formula	space group	system	experiment	functional	remark	result
Ca4PSbO	I4mm, no. 107	-	-	SevenNet-0 (machine-learned potential)	without LO-TO splitting	highest-frequency Γ mode without LO–TO splitting 304 1/cm
LaHf2Cd3In6	C2/m	on the lattice of LaHf2Zn3In6	-	GGA-PBEsol	-	D(E) averaged from about 0.4 eV below to about 0.4 eV above EF 0.344 states/eV per atom
GaAlP2	R3m, no. 160	+1.5% biaxial strain parallel to (0001), zero out-of-plane strain	-	r²SCAN	-	total energy per atom referenced to zero strain 6.028 meV/atom; direction-averaged in-plane stress σip (positive for tension) 3.185 GPa
NaNCO	R-3, no. 148	4 GPa	-	GGA-PBEsol	-	average volume per atom 14.8 Å^3/atom
AuAlSe2	I-42d, no. 122	-	-	HSE	-	calculated band-gap energy 1.15 eV
Sc4La	I4/m, no. 87	-	-	GGA-PBEsol	-	E_form 0.07 eV atom⁻¹
Ge3Si	P3m1, no. 156	under biaxial strain of +1% in the (0001) plane	-	evGW0@r2SCAN	-	calculated band-gap energy 0.67 eV
VMn3Sn2C2	P3m1, no. 156	-	-	GGA-PBEsol	-	c13 107.7 GPa; c33 263.6 GPa; c44 84.00 GPa; largest on-site spin moment 1.819 μB; Poisson's ratio (Voigt–Reuss–Hill average) 0.289; polycrystalline P-wave velocity 5.844 km s⁻¹
Au4CuGa	Cmmm, no. 65	-	-	SCAN	-	D(E) averaged from about 0.2 eV below to about 0.2 eV above EF 0.315 states/eV per atom
beryllium sulfide	P-3m1, no. 164	-3% biaxial strain parallel to (0001), zero out-of-plane strain	unstrained BeS (F-43m): band gap 5.5 eV	rVV10	-	calculated band-gap energy 3.62 eV
Ag2Ga2S3Se	C2, no. 5	-	-	GAM	without LO-TO splitting	highest-frequency Γ mode without LO–TO splitting 319 1/cm
WTi3Si3Ge	Pm, no. 6	-	-	BEEF-vdW	doubtful: it includes the strain energy of another functional's geometry	E_form -0.32 eV atom⁻¹
VGaCo2	P4/mmm, no. 123	-	VGaCo2 (L2_1 cubic full Heusler, Fm-3m): saturation moment per atom 0.4825 μB (0 K, vibrating sample magnetometry)	GGA-PBEsol	-	magnetic moment per atom 0.49 μB per atom
CsBaBi	P4/nmm, no. 129	-	-	r²SCAN	-	highest Γ-point phonon frequency of the simulation cell 106.7 1/cm
Ba3SiSeS3O	R3m, no. 160	-	-	GGA-PBEsol	-	conduction-band effective mass 0.69 m0
indium monosulfide	R-3m, no. 166	-	InS (Pnnm): highest zone-centre phonon 317.6 cm⁻¹ (single crystal, 300 K, Raman scattering)	DFT-LDA	without LO-TO splitting	highest-frequency Γ mode without LO–TO splitting 301 1/cm